Formula	Space group	System	Functional	Result	observed
MnCuCo4Sn2	P4/mmm, no. 123	biaxially strained by +1.5% in the (001) plane	PBEsol+SOC	density of states within about 0.4 eV of the Fermi level 0.921 states/eV per atom; largest spin moment on one atom 3.068 μB; largest orbital moment on one atom, in size 0.035 μB	-
Mg2Ni	Fm-3m, no. 225	-	DFT (r2SCAN)	volume 18.8 Å³ per atom	Mg2Ni (P6222): volume = 17.17 Å³/atom (diffraction)
Ba3Sc2Bi4	C2/m	-	DFT-PBEsol	calculated band gap 0.22 eV	-
SiNH6F	R3m	-	DFT (r2SCAN)	calculated band gap 5.52 eV	-
LaNbS4	I41/a, no. 88	constrained to the LaVS4 lattice	PBEsol0	calculated smallest direct gap 2.796 eV	-
Mn3Co4Ga	I41/amd	-	MACE-MPA-0 (machine-learned potential)	volume 11.9 Å³ per atom	-
In4Sn4Bi3Sb	P-43m, no. 215	pressure: 2 GPa	DFT (LDA)	calculated band gap 0.00 eV	-
Pd3In	Pm-3m, no. 221	uniaxial [111] strain of +1.6%	DFT-PBEsol	density of states within about 0.2 eV of the Fermi level 0.827 states/eV per atom; mean Fermi velocity 3.516 10⁵ m/s; energy relative to the unstrained cell 2.249 meV/atom; uniaxial stress, positive in tension 3.045 GPa	-
SrTaBiO6	P312, no. 149	-	DFT-PBEsol	energy of formation -2.23 eV per atom	-
Ga3AlNAs3	Pmm2	-	HSEsol	calculated smallest direct gap 0.585 eV	-
ordered Sn0.5Si0.375Ge0.125	P3m1, no. 156	biaxially strained by -0.75% in the (0001) plane	hybrid DFT (HSE06)	lattice constant a 4.228 Å; lattice constant c 13.95 Å; density 4.856 g/cm³; mean distance to the nearest neighbour 2.483 Å; shortest distance from Sn to its first shell of neighbours 2.591 Å; longest distance from Sn to its first shell of neighbours 2.840 Å	-
ZrSn3Se8	P-3m1	-	DFT (LDA)	volume 24.7 Å³ per atom	-